Simulation summary

| Crystal | Symmetry | Case | Theory | Remark | Highest Γ-point phonon frequency [cm^-1] | expt. |
|---|---|---|---|---|---|---|
| GaAl₂P₃ | P3m1, #156 | - | DFT-PBEsol | without LO-TO splitting | 441 | - |
| ordered Si₂.₂₅Ge₀.₇₅N₄ | P1, #1 | -1% biaxial strain in the (100) plane | DFT-PBE | without LO-TO splitting | 1009 | - |
| ordered W₀.₅Mo₀.₅Te₂ | P-6m2, #187 | - | rVV10 | without LO-TO splitting | 271 | - |
| LaZnGa | P-6m2, #187 | - | SevenNet-0 (machine-learned potential) | without LO-TO splitting | 147 | - |
| Ta₂Zr₃CN₄ | Amm2, #38 | - | PET-OMat-S (machine-learned potential) | without LO-TO splitting | 572 | - |
| MoS₂ | - | 2D sheet, +2% uniaxial strain along a shortest lattice vector | PET-OMAD-S (machine-learned potential) | without LO-TO splitting | 458 | - |
| 4H-Ge | P6₃/mmc, #194 | - | DFT-PBE | without LO-TO splitting | 276 | Ge (diamond, Fd-3m): highest zone-centre phonon = 300.6 cm⁻¹ (Raman) |
| gamma-CuI | F-43m | - | DFT-PBEsol | without LO-TO splitting | 146 | highest zone-centre phonon = 126 cm⁻¹ (300 K, inelastic neutron scattering) |
| CdI2-type HfSe₂ | - | +1.6% biaxial strain in the (0001) plane | optB88-vdW | without LO-TO splitting | 211 | - |
| ordered Si₀.₅Ge₀.₅ | Pmma, #51 | +2.4% biaxial strain in the (100) plane, other dimensions held | PET-MAD-S 1.6 (machine-learned potential) | without LO-TO splitting | 460 | Si0.5Ge0.5 (diamond-type random alloy, Fd-3m): highest zone-centre phonon = 490 cm⁻¹ (film, 300 K, Raman scattering) |
| SbIn₃O₆ | R3, #146 | - | SevenNet-0 (machine-learned potential) | without LO-TO splitting | 547 | - |
| RuNiAl₂ | P4/mmm, #123 | -3% biaxial strain in the (001) plane | PET-OMat-S (machine-learned potential) | without LO-TO splitting | 364 | - |